Q: What does DFT-PBE give for delafossite copper indium oxide?
A: The calculated band gap is 0.38 eV.

Task: estimate the DFT-PBE result for tetragonal VTaSe₅ (I4mm) (remark: doubtful).
Answer: atomic volume 38.3 Å3/atom

Q: What does PET-OMAD-S (machine-learned potential) give for rhombohedral Ga₃InAsSb₃ (R3m)?
A: The ΔE_f is -0.13 eV/atom.

Task: estimate the CHGNet 0.3.0 (machine-learned potential) result for ScTiBiAlO6 (R3) (-0.8% biaxial strain in the (0001) plane).
Answer: atomic volume 11.7 Å3/atom

Task: estimate the PBE+U result for hexagonal VCs₃F₈ (P6₃mc).
Answer: ΔE_f -2.96 eV/atom

Q: What does DFT-PBEsol give for tetragonal Pb₂ZrTiO₆ (PZT 50/50) (P4/mmm) (P4/mmm starting geometry)?
A: The calculated band gap is 1.56 eV.

Q: What does DFT-PBE give for a sheet of MoSTe?
A: The mean nearest-neighbour (NN) spacing is 2.534 Å, the out-of-plane distance between the outermost atoms is 3.380 Å, the lattice parameter a is 3.369 Å and the mean Mo-site bond distance (CN = 6) is 2.582 Å.

Q: What does DFT-PBE give for clinopyroxene TiNaSi₂O₆ (uniaxial [100] strain of -0.75%)?
A: The atomic volume is 11.1 Å3/atom.
When unstrained TiNaSi2O6 (C2/c) is measured, the volume is 10.93 Å³/atom (220 K, diffraction).

Task: estimate the HSE06@PBE result for orthorhombic magnesium silicon nitride (ε_biax = -3% in the (100) plane, all other strains zero).
Answer: calculated minimum direct band gap 6.471 eV
In the lab, MgSiN2 (Pna21) shows a smallest direct gap of 6.35 eV (film, optical transmittance).

Q: What does DFT (LDA) give for tetragonal SnBaO₂ (P4mm) (remark: without LO-TO splitting)?
A: The highest Γ-point phonon frequency is 335 cm-1.

Task: estimate the MACE-MPA-0 (machine-learned potential) result for a 2D sheet of GeS (germanium monosulfide) (in-plane strain: +1.5%, biaxial) (remark: without LO-TO splitting).
Answer: highest Γ-point phonon frequency 306 cm-1

Task: estimate the DFT-PBEsol result for orthorhombic ordered Sn₀.₂₅Si₀.₇₅O₂ (Cmmm) (uniaxial [100] strain of +2.4%).
Answer: E_strain 6.773 meV per atom and uniaxial stress (+ tensile, − compressive) 10.35 GPa

Task: estimate the DFT-PBEsol result for PdNiSi (F-43m).
Answer: mass per unit volume 7.569 g/cm^3, mean nearest-neighbour (NN) spacing 2.397 Å, lattice parameter a 5.535 Å and mean Pd-site bond distance (CN = 4) 2.397 Å

Task: estimate the DFT-PBEsol result for tetragonal ZnAg₂Ni (P4/mmm).
Answer: atomic volume 14.2 Å3/atom

Q: What does DFT-PBE give for tetragonal SnHfPb₂O₆ (P4/mmm) (10 GPa)?
A: The lattice parameter a is 4.078 Å, the cell parameter along the c axis is 8.085 Å, the mass per unit volume is 9.975 g/cm^3, the mean nearest-neighbour (NN) spacing is 2.189 Å, the distance from oxygen to the closest atom in its first coordination shell is 1.998 Å and the d_max from O to its first coordination shell is 2.045 Å.

Q: What does rev-vdW-DF2 give for orthorhombic HgS (mercury sulfide) (Cmcm)?
A: The lattice parameter a is 3.756 Å, the b is 12.45 Å, the cell parameter along the c axis is 3.815 Å, the mass per unit volume is 8.662 g/cm^3, the mean nearest-neighbour (NN) spacing is 2.681 Å and the minimum nearest-neighbour distance for Hg is 2.681 Å.
As measured, HgS (trigonal, red, P3121) has a density of 8.1 g/cm³ (293 K).

Task: estimate the DFT-r2SCAN result for rhombohedral HfFe₂SrO₆ (R3) (+2% isotropic strain within the (0001) plane).
Answer: atomic volume 12.0 Å3/atom

Q: What does vdW-DF-cx give for 3C-silicon carbide (F4̄3m) (uniaxial [110] strain of +3%)?
A: The calculated minimum direct band gap is 4.223 eV.
In experiments on unstrained SiC (3C, F-43m), the smallest direct gap is 6.0 eV (298 K).

Q: What does rVV10 give for ScB3N4 (Imm2) (at 3 GPa)?
A: The average DOS within approximately ±0.2 eV of the Fermi level is 0.118 states/eV per atom.

Q: What does revPBE give for monoclinic NaKH₂Te₂ (Pm)?
A: The electron effective mass is 0.31 m₀.

Task: estimate the SevenNet-0 (machine-learned potential) result for B2 rhodium aluminide.
Answer: longitudinal acoustic velocity (polycrystalline average) 5.903 km s⁻¹, v_t (polycrystal) 2.580 km s⁻¹ and Debye temperature Θ_D from the average sound velocity 363.8 K

Task: estimate the GLLB-SC result for Mg3ZnO4 (Pm-3m) (+2.4% uniaxial strain along [111]).
Answer: calculated minimum direct band gap 5.063 eV

Q: What does SevenNet-l3i5 (machine-learned potential) give for tetragonal TiPbSr₂O₆ (P4mm)?
A: The atomic volume is 15.1 Å3/atom.

Task: estimate the SevenNet-l3i5 (machine-learned potential) result for orthorhombic TiO₂ (titanium dioxide) (Pnma).
Answer: structural energy difference relative to the Pbca form -5.61 meV per atom